r²SCAN+D3(BJ)+SOC gives the (100) surface of La2Au2Al (P4/mbm) (11.8 Å film) a mean density of states in a window of roughly ±0.2 eV centred on E_F of 0.667 states/eV per atom. GGA-PBEsol gives a (10-10) film of LaLi₃As₂ (roughly 11 Å in thickness, outermost Li sites occupied by Cu) a mean distance to the closest neighbouring atom of 2.521 angstrom, a vertical height h between the lowest and highest atoms of 9.741 angstrom and a nearest-neighbour distance from a substitution site to the rest of the slab of 2.263 angstrom. GGA-PBEsol gives a neutral iridium vacancy (V(Ir)) in RhIr (Pmmn) (32-atom host supercell, Ir-rich regime) an E_f of 2.16 eV. r²SCAN gives CaF2-type Al₂Pt a cell volume per atom of 17.2 Å³/atom. In experiments on it, the volume is 17.20 Å³/atom (diffraction). GGA-PBEsol predicts that SnSiGe2Se8 (C2) has a static ε_r of 11.4. HSE predicts that a neutral Pb-on-Se antisite (site 2 of 3) in Na2PbGeSe4 (Cm) (32-atom cell) has a computed maximum gap around the Fermi energy of 0.888 eV and a computed electronic gap between occupied and empty levels of 0.888 eV. r²SCAN gives GaCaI₃(110) surface (C2/m) (thickness t = 12.9 Å) a surface energy σ of 0.17 J m⁻². GGA-PBEsol gives Ta substituting for W in Rb3NaW2O8 (P-3m1) (1 in 6) (remark: doubtful: two programs disagree under PBEsol) a substitutional energy of 1.42 eV. HSE06+D3(BJ) gives PtSn₄S₈Se₂ (Cm) a computed maximum gap around the Fermi energy of 1.929 eV and a computed electronic gap between occupied and empty levels of 1.929 eV. MACE-MPA-0 (machine-learned potential) gives InSb₃Se₆ (P2₁/m) a bulk modulus B of 13 GPa. TM gives substitutional sulfur on the oxygen site (S(O)) in Bi₂GdO₄Cl (P4/mmm) (substitution level 1/16) a net spin magnetic moment per cell of 28 μ_B and a largest single-site spin moment (m_max) of 6.746 μ_B. GGA-PBEsol gives Cd substituting for Pd in TiPdAu6 (C2/m) (1 in 4) a mean density of states in a window of roughly ±0.4 eV centred on E_F of 0.555 states/eV per atom. HSE gives Hg₃STe₂ (Cm) a cell volume per atom of 32.1 Å³/atom. GGA-PBEsol predicts that a neutral interstitial oxygen atom (Oᵢ) in CuRh₂Hf (P4/mmm) (32 atoms per supercell, pure elements as reference) has an E_f of -0.83 eV. HSE gives MgGeN2 (I-42d) an electron band mass of 0.25 m0. PET-OMAD-S (machine-learned potential) gives Cu₂RuHf₃ (P4/mmm) a min. optical phonon freq. at Γ (imag. as negative) of 65.59 cm^-1. MEAM (force field) predicts that NiCo₄ (C2/m) has a G_Hill of 87.38 GPa, a Young's modulus (Voigt–Reuss–Hill average) of 229.3 GPa, a Poisson's ratio from the Hill-averaged bulk and shear moduli of 0.312, a longitudinal sound velocity v_l (polycrystalline) of 6.006 km s⁻¹, an isotropic aggregate V_S of 3.139 km s⁻¹ and a Debye temperature from elastic constants of 469.7 K. N12-SX gives the (100) surface of CsLiCdTe2 (I-4m2) (6.9 Å film) a computed smallest valence-to-conduction band gap at the same k-point of 2.103 eV. r²SCAN predicts that a neutral gallium-on-arsenic antisite (Ga(As)) (next to 2 Ga and 2 In) in AlGa₂InAs₄ (Amm2) (periodic cell with 64 atoms) has an average outward breathing displacement of the defect's nearest neighbours of -0.031 angstrom and a maximum change in position of a host atom of 0.344 angstrom. SevenNet-l3i5 (machine-learned potential) predicts that V₂CGe (R3m) has a cell volume per atom of 12.0 Å³/atom. PET-OMat-S (machine-learned potential) gives Al₂Zn₃Cu₄(10-10) surface (P-3m1) (thickness t = 3.6 Å) a surface energy σ of 1.24 J m⁻². r²SCAN gives AgNa₂PO₄(100) surface (I-42m) (thickness t = 4.8 Å) an ionization potential (IP) of 5.41 eV. r²SCAN predicts that substitutional sodium on the calcium site (Na(Ca)) in BiCaBa₂O₆ (R-3) (substitution level 1/4) has a mean density of states in a window of roughly ±0.4 eV centred on E_F of 0.902 states/eV per atom. GAM predicts that Cu₃Sr₂O₅ (Cmmm) has a mean density of states in a window of roughly ±0.4 eV centred on E_F of 0.279 states/eV per atom.